Simulation summary

[DFT (PBEsol)] Be4TiV in F-43m, #216, +0.8% (110) biaxial strain: net spin moment = 0.4 μ_B/atom
[DFT (PBEsol)] Mn2OSe in R-3m, #166, pressurized to 15 GPa: net spin moment = 1.8 μ_B/atom
[AM05] Pb3SnRu2O9 in P4/mmm: net spin moment = 0.2 μ_B/atom
[DFT (PBE)] La2CoAlO6 in P4/mmm, #123, -1% (100) biaxial strain (remark: doubtful: the k-mesh, or the interpolation on it, may be too coarse): net spin moment = 0.0 μ_B/atom
[DFT (PBEsol)] CrGe2S3 in Immm, -1.2% uniaxial strain along [001]: net spin moment = 0.7 μ_B/atom
[PBEsol+U] BaSrNiWO6 in F-43m, -0.8% uniaxial strain along [001]: net spin moment = 0.2 μ_B/atom
[DFT (PBEsol)] CsCl-type TmCd in Pm-3m, #221: net spin moment = 0.6 μ_B/atom
[revPBE] BaCaFeNbO6 in F-43m, #216, in the unit cell of SrCaFeNbO6: net spin moment = 0.1 μ_B/atom
[DFT (PBEsol)] cubic KFeO2 in Fd-3m, on the lattice of KAlO2: net spin moment = 0.6 μ_B/atom
[DFT (PBE)] Li2Cr3TeO8 in R-3m: net spin moment = 0.6 μ_B/atom
[DFT (PBE)] FePdB2 in Amm2, #38, +2.4% biaxial strain parallel to (001), zero out-of-plane strain: net spin moment = 0.4 μ_B/atom
[TPSS] BaNi2PAs in P4mm, #99, ferromagnetic (001) sheets with alternating magnetization: net spin moment = 0.0 μ_B/atom
[DFT (PBE)] Co3NiCu2 in Cm, #8, uniaxial strain ∥ [010]: +2%, transverse dimensions constant: net spin moment = 0.9 μ_B/atom
[WC] ZnMnTe2 in Cm, #8: net spin moment = 0.0 μ_B/atom
[RPBE] TiHf2VO8 in P2, #3, in the unit cell of TiHf2NbO8: net spin moment = 0.1 μ_B/atom
[PW91] GeFe2O4 in Fd-3m, +2.4% biaxial strain in the (110) plane: net spin moment = 1.1 μ_B/atom
[DFT (PBEsol)] IrCo2 in P-3m1, at 5 GPa (remark: not the ground state): net spin moment = 1.1 μ_B/atom
[rSCAN] Fe3Sn in Fm-3m, #225: net spin moment = 1.9 μ_B/atom [experiment: Fe3Sn (P63/mmc): saturation moment per atom = 1.7 μB (single crystal, 2 K, SQUID magnetometry)]
[LDA+U] HMnO2 in Cmcm: net spin moment = 1.0 μ_B/atom
[DFT (PBE)] Sr3V2O7 in I4/mmm, #139, in the unit cell of Sr3Hf2O7: net spin moment = 0.2 μ_B/atom
[BLYP] Ru2Ir2Co in R3m, #160, [0001] axis strained uniaxially by +4.5%: net spin moment = 0.3 μ_B/atom
[revPBE] Co in Fm-3m, #225: net spin moment = 1.7 μ_B/atom [experiment: saturation moment per atom = 1.7 μB (close-packed cubic)]
[DFT (PBE)] GdB6 in Pm-3m: net spin moment = 1.0 μ_B/atom
[r2SCAN meta-GGA] BaMnSO2 in P4/mmm, #123: net spin moment = 0.0 μ_B/atom